DFT results

MnZnCr3O8 (space group P6_3mc) was studied in PBE+U, where its largest spin moment on one atom equals 4.430 μB.

Within mBJ, La2FeCoO6 (space group P-1) (+3% uniaxial deformation along [100]) is found to have a largest spin moment on one atom of 4.029 μB.

Within PBEsol, an atomically thin sheet of AgCrP2Se6 (uniaxial strain of +2.4% in the sheet plane, transverse to the shortest primitive vector) is found to have a largest spin moment on one atom of 2.683 μB, an energy relative to the unstrained cell of 2.716 meV/atom and a uniaxial stress, positive in tension of 1.104 N/m.

EuCaMn4P4 (space group P2/m) (+1.6% biaxial strain in (001), no Poisson relaxation) was studied in PBE, where its largest spin moment on one atom equals 6.425 μB, its energy relative to the unstrained cell equals 5.500 meV/atom and its mean in-plane stress, positive in tension equals 3.325 GPa.

Ca4RuMnO8 (space group P4/mmm) was studied in r2SCAN, where its largest spin moment on one atom equals 3.010 μB.

Cr5Tl2Sn (space group F222) was studied in PBE, where its largest spin moment on one atom equals 3.250 μB.

BaLaCo2O6 (space group P4/mmm) was studied in PBEsol (remark: doubtful), where its largest spin moment on one atom equals 1.707 μB.

Within r2SCAN, Ba3NiRhO6 (space group R-3c) is found to have a largest spin moment on one atom of 1.560 μB.

Within PBE, tetragonal CuMnAs (space group P4/nmm) ((001) plane strained biaxially by +3%) is found to have a largest spin moment on one atom of 3.591 μB, an energy relative to the unstrained cell of 8.467 meV/atom and a mean in-plane stress, positive in tension of 3.206 GPa. Experimentally, CuMnAs (tetragonal Cu2Sb type, P4/nmm) has an ordered moment of 3.6 μB (film, for Mn, 300 K, neutron diffraction).

Sr2HfRuO6 (space group C2/m) was studied in HSE06, where its largest spin moment on one atom equals 1.573 μB.

Within PBE+U, GdCo5As2P (space group Cmcm) is found to have a largest spin moment on one atom of 6.920 μB.

Within PBE, KMoAl2F6 (space group Fm-3m) is found to have a largest spin moment on one atom of 2.504 μB.